First-principles data

HfZrO in P3m1 by PBEsol -> DOS within ~0.2 eV of E_F 0.290 states/eV per atom, average Fermi velocity 5.353 10⁵ m/s, polycrystalline shear modulus in the Voigt-Reuss-Hill approximation 99.30 GPa, Hill Young's modulus E_H 252.1 GPa, elastic stiffness c11 320.5 GPa, elastic stiffness c12 99.74 GPa
AlBN2 in Pm, +2% uniaxial strain along [100] by rev-vdW-DF2 -> cell volume per atom 10 Å^3/atom
Zr2WMo3 in R-3m, rhombohedral by r2SCAN -> intrinsic resistivity at 300 K 13 μΩ cm
Fe5Co3 in R32, rhombohedral by PBEsol+DMFT -> maximum long-time d-shell magnetic moment in the paramagnetic phase 2.052 Bohr magnetons, largest instantaneous d-shell moment m_inst 2.498 Bohr magnetons
TlAlPAs in Cm by LDA (remark: doubtful: the gap is so narrow that the bands may be inverted) -> harmonic average of the effective mass of holes over crystal directions 0.067 mₑ
Sr4Te2Br3Cl in Cm by PET-OMat-S+D3(BJ) (machine-learned potential) -> polycrystalline shear modulus in the Voigt-Reuss-Hill approximation 11.83 GPa, Hill Young's modulus E_H 31.19 GPa, maximum zone-centre vibrational frequency of the computational cell 174.8 cm-1, alloy formation enthalpy from the P-3m1 parent compounds Sr2TeBr2 and Sr2TeCl2 3.440 meV per atom, ν_VRH 0.318, aggregate compressional wave velocity V_P 3.215 km/s
Al2NP in Pmc21, orthorhombic by PBEsol (remark: doubtful) -> ε(0) 12
Te in Pm-3m by LDA -> cell volume per atom 31 Å^3/atom; vs lab value: Te (P3221): volume = 33.77 Å³/atom (diffraction)
Heusler ZrPd2Al in Fm-3m, cubic, (001) plane strained biaxially by +1% by SCAN -> DOS within ~0.2 eV of E_F 0.623 states/eV per atom, average Fermi velocity 4.413 10⁵ m/s, total energy per atom referenced to zero strain 0.970 meV per atom, ⟨σ_∥⟩ (tension positive) 1.233 GPa
Al3GaPAsSb2 in Amm2, orthorhombic by SevenNet-0 (machine-learned potential) -> bulk modulus K 55 GPa
omega-phase Nb, uniaxial strain ε = +3% along [1-100] by rMS-RPBEl -> cell volume per atom 18 Å^3/atom; vs lab value: unstrained Nb (Im-3m): volume = 18.56 Å³/atom (diffraction)
InGeTe2 in R-3m, rhombohedral, (0001) plane strained biaxially by -1.5% by PET-OMAD-S (machine-learned potential) -> total energy per atom referenced to zero strain 2.978 meV per atom, ⟨σ_∥⟩ (tension positive) -1.159 GPa
Cu7Te in Fm-3m, cubic by GFN1-xTB (tight binding) -> polycrystalline shear modulus in the Voigt-Reuss-Hill approximation 9.57 GPa, Hill Young's modulus E_H 27.81 GPa, elastic stiffness c11 100.4 GPa, elastic stiffness c12 96.09 GPa, elastic stiffness c44 22.61 GPa, ν_VRH 0.453
FeCoAl2 in Fm-3m, cubic, at p = 10 GPa by BEEF-vdW -> cell volume per atom 11 Å^3/atom
LuTi2Ga4 in I4/mmm, tetragonal, uniaxial strain ε = +3.6% along [001] by HSE12+SOC -> DOS within ~0.2 eV of E_F 0.439 states/eV per atom, total energy per atom referenced to zero strain 9.487 meV per atom, uniaxial stress (tension positive) 4.946 GPa
MgSnF6 in P312, trigonal by HSE06 -> computed bandgap 7.6 eV